Computed values

Formula  Symmetry  System  Functional  Remark  Result  experimental value
CdZnO2  P3m1  -  DFT (r2SCAN)  -  volume 14 Å3/atom  -
TiSnO4  Pnc2  under uniaxial strain of -2.4% in the [010] direction, other dimensions fixed  DFT (PBE)  -  avg. NN distance rNN 1.918 angstrom; shortest center-to-vertex distance in the O coordination polyhedron 1.848 angstrom; distance from O to its farthest first-shell neighbor 2.204 angstrom  -
HfPtTi  Pnma  under 10 GPa  DFT (PBE)  -  calculated band gap 0.0 eV  -
Hf2ZrCN2  C2/m  C2/m-ordered  DFT (PBE)  -  density 11.14 g/cc; avg. NN distance rNN 2.274 angstrom; a-axis lattice constant 5.621 angstrom; lattice parameter b 9.757 angstrom; c-axis length 5.625 angstrom; cell angle beta (conventional cell) 109.3 deg  -
In6PAs5  Cm  -  DFT (LDA)  doubtful: it includes the strain energy of another functional's geometry  E_form -0.2 eV per atom  -
MoW2N3  P-62c  +2% biaxial strain in the (11-20) plane  DFT (PBEsol)  -  volume 10 Å3/atom  -
VWN2  P6_3/mmc  -  PET-OMat-S (machine-learned potential)  -  elastic stiffness coefficient c44 269.0 GPa; Voigt-Reuss-Hill Poisson ratio ν_VRH 0.218; longitudinal wave speed cL in a polycrystal 7.768 km/s; transverse elastic wave velocity in the polycrystal 4.667 km/s; elastic-constant Debye temperature TD 727.5 K  -
HfZrN  Pm  (001) biaxial strain, ε = +0.75%  DFT (PBEsol)  -  volume 15 Å3/atom  -
GeBi3SbS7  P3m1  -  rVV10  -  calculated min. direct gap 0.496 eV  -
In3GaTe2Se2  P3m1  -  PET-OMAD-S+D3(BJ) (machine-learned potential)  -  bulk modulus 33 GPa  -
ilmenite-type cobalt metastannate  -  -  PBE+U  -  a-axis lattice constant 5.358 angstrom; c-axis length 14.22 angstrom  -
cadmium chloride  -  isolated sheet, +3% in-plane uniaxial strain perpendicular to the shortest lattice vector, other dimensions fixed  DFT (PBEsol)  -  strain energy 2.619 meV per atom; σ2D (uniaxial, tensile positive) 0.866 N/m  -
Sc5InN6  C2/m  (100) biaxial strain, ε = -1%  WC  -  strain energy 3.291 meV per atom; direction-averaged in-plane stress σip (positive for tension) -4.651 GPa  -
Sc2Fe17C3  R-3m  -  revPBE  -  calculated band gap 0.0 eV  -
Fe3PtNi4  P4/mmm  -  EAM (force field)  -  elastic stiffness coefficient c44 104.8 GPa; Voigt-Reuss-Hill Poisson ratio ν_VRH 0.352; longitudinal wave speed cL in a polycrystal 4.719 km/s; transverse elastic wave velocity in the polycrystal 2.257 km/s; elastic-constant Debye temperature TD 336.9 K  -
Ti3Ta3Al2C4  P-3m1  (11-20) biaxial strain, ε = -1.6%  MACE-MPA-0 (machine-learned potential)  -  strain energy 8.665 meV per atom; direction-averaged in-plane stress σip (positive for tension) -6.926 GPa  -
PZT 50/50  P4/mmm  -  DFT (PBEsol)  doubtful  me* 0.75 m₀  -
Fe3Co2Ni  P4/mmm  (001) biaxial strain, ε = -2.4%  PET-OMat-S (machine-learned potential)  -  volume 11 Å3/atom  -
arsenic telluride  -  isolated sheet, uniaxial ε = +1.5% along the shortest lattice translation  DFT (PBE)  -  calculated band gap 0.6 eV  -
MoWS2Se2  P-6m2  -  optB86b-vdW  -  me* 0.63 m₀  -
cubic barium zirconate  Pm-3m  -  DFT (r2SCAN)  -  minimum optical phonon frequency ω_min at the Γ point (imaginary modes negative) 104.5 cm⁻¹; ε∞ (isotropic average) 4.482; directionally averaged long-wavelength refractive index 2.117; linear birefringence (e-ray index minus o-ray index) 0.000  electronic permittivity 4
lead iodide  -  isolated sheet  DFT (PBEsol)  -  avg. NN distance rNN 3.215 angstrom; vertical distance between the top and bottom atoms 3.724 angstrom; a-axis lattice constant 4.539 angstrom; average of the 3 shortest interatomic distances from the I site 3.215 angstrom  -
TaReTe4  P-6m2  -  rev-vdW-DF2  -  density 9.305 g/cc; avg. NN distance rNN 2.753 angstrom; a-axis lattice constant 3.657 angstrom; c-axis length 13.52 angstrom; average of the 3 shortest interatomic distances from the Te site 2.753 angstrom  -
SrCaTi2O6  I-42m  -0.8% biaxial strain in the (001) plane  DFT (LDA)  doubtful  reciprocal of the direction-averaged inverse hole effective mass 1.231 m₀  -
GaAlN2  P3m1  -3% biaxial strain in the (0001) plane  HSE06@PBE  -  calculated min. direct gap 3.801 eV  -
γ-copper(I) iodide  F-43m  -  PBE+D3(BJ)  -  E_form -0.3 eV per atom  formation enthalpy -67.8 kJ/mol (298.15 K)
rocksalt sodium fluoride  Fm-3m  (111) biaxial strain, ε = -1%  DFT (PBE)  without LO-TO splitting  top zone-centre optical mode 238 cm⁻¹  unstrained NaF (Fm-3m): highest zone-centre phonon 250.5 cm⁻¹
Ga2AlP2Sb  Imm2  -  DFT (PBE)  -  reciprocal of the direction-averaged inverse hole effective mass 0.161 m₀  -
Ge2N2O  Cmc21  -3.6% biaxial strain in the (100) plane  DFT (PBEsol)  -  me* 0.32 m₀  -
Li2NbBiO6  R-3  -  DFT (PBEsol)  -  calculated min. direct gap 1.777 eV  -
HfZrP2I2  -  isolated sheet  DFT (PBE)  doubtful  VBM depth below vacuum 4.5 eV  -
Pt2RhCu9  P4/mmm  -  DFT (PBEsol)  -  E_form -0.1 eV per atom  -